Calculated properties

Calculations on the copper beryllium telluride Cu₂Be₁₃Te₁₄ [#156] with HSE06 hybrid DFT yield a calculated band gap of 1.26 eV.
With r2SCAN+rVV10, we obtain for TeSe₂ [#166] a crystal density of 5.64 g/cm3, an energy above the lowest-energy combination of other phases of 19 meV per atom and a crystal binding energy relative to isolated atoms of 2.63 eV atom⁻¹.
With r2SCAN meta-GGA, we obtain for Sr₄YRh₅Al₂₀Si₁₀ [#83] a V/N of 18.2 Å³/atom.
With r2SCAN meta-GGA, we obtain for the yttrium bismuth oxide Y₂BiO₂ [#139] a polarised reflectance contrast ΔR at 633 nm of 64 points and a CIELAB a* − b* of -16.
With r2SCAN meta-GGA, we obtain for HfNbBi₂ intermetallic [#99] an electron-phonon resistivity at 300 K of 16.0 μΩ cm.
Calculations on the (20-21) facet of molybdenum gallium carbide Mo₂Ga₂C [#194] with r2SCAN meta-GGA yield a surface formation energy of 1.69 J m-2.
Calculations on the molybdenum technetium germanide Mo₃Tc₄Ge [#229] with GGA-PBEsol yield an elastic shear modulus of 95 GPa and an elastic modulus of 256 GPa.
Calculations on the aluminum tungsten oxide AlWO₄ [#65] with r2SCAN+U yield an elastic shear modulus of 130 GPa and an elastic modulus of 332 GPa.
With AMSET without the carriers' screening of phonons (r2SCAN's bands fitted to HSE06's, with spin-orbit coupling), we obtain for RbBaYWO₆ [#129] a fraction of electron scattering due to polar phonons in the pure crystal at 900 K of 100 %, an AMSET peak σS² along the most favourable axis divided by σS² along the least favourable axis at equal n-type doping and 900 K of 1.2, a peak n-type thermoelectric power factor S²σ at 900 K along the most favorable axis, from AMSET of 8.8 μW/(cm K²), an electrical conductivity at an electron concentration of 10¹⁹ cm⁻³ and 900 K (AMSET) of 4 S/cm and a μn from AMSET at 900 K and 10¹⁹ electrons/cm³ of 3 cm²/Vs.
Calculations on LiGaGe₂N₄ [#121] (temperature: 300) with r2SCAN meta-GGA yield a κph ∥ c (300 K, BTE, r2SCAN) of 75.06 W/(m K) and a relative increase in r²SCAN κ_lat at room temperature on removing phonon-isotope scattering of 13.7 %.
Calculations on MgSc(CN₂)N [#11] with r2SCAN meta-GGA yield a crystal density of 3.08 g/cm3 and a crystal binding energy relative to isolated atoms of 5.77 eV atom⁻¹.
Calculations on the zirconium niobium carbide ZrNb₂C₃ [#139] with r2SCAN meta-GGA yield a ρ(300 K) for 8 nm × 8 nm wire from r2SCAN of 27.5 μΩ cm.
With HSE06 hybrid DFT, we obtain for scheelite-type DyNbO₄ (remark: 4f levels left out) a calculated direct band gap of 5.62 eV and a calculated band gap in the presence of spin-orbit coupling of 5.45 eV. As measured, DyNbO4 (monoclinic fergusonite, C2/c) has a band gap of 4.93 eV (powder, UV-vis diffuse reflectance) and a band gap of 4.9 eV (powder, 300 K, diffuse reflectance).
With AMSET without the carriers' screening of phonons (r2SCAN's bands fitted to HSE06's, with spin-orbit coupling), we obtain for the magnesium zinc nitride MgZn₂N₂ [#164] an AMSET electron drift mobility at T = 600 K of 123 cm²/Vs, a peak n-type thermoelectric power factor S²σ at 600 K from AMSET of 2.8 μW/(cm K²), an AMSET thermopower at n = 10¹⁹ cm⁻³ and T = 600 K of -142 μV K⁻¹, a peak dimensionless figure of merit for electron carriers at 600 K with an assumed phonon thermal conductivity κph of 0.14, a μe (AMSET, 600 K, second-best axis) of 113 cm²/Vs and a Fröhlich scattering rate for electrons in the pristine material at 600 K of 85.4 per ps.
Calculations on the lead rhodium oxide Pb₂Rh₂O₇ [#227] with SCAN yield a net magnetization of 0.00 μ_B/atom.
Calculations on Rb₂SnBr₂F₂ [#62] with r2SCAN+rVV10 yield a ΔHf of -2.17 eV atom⁻¹.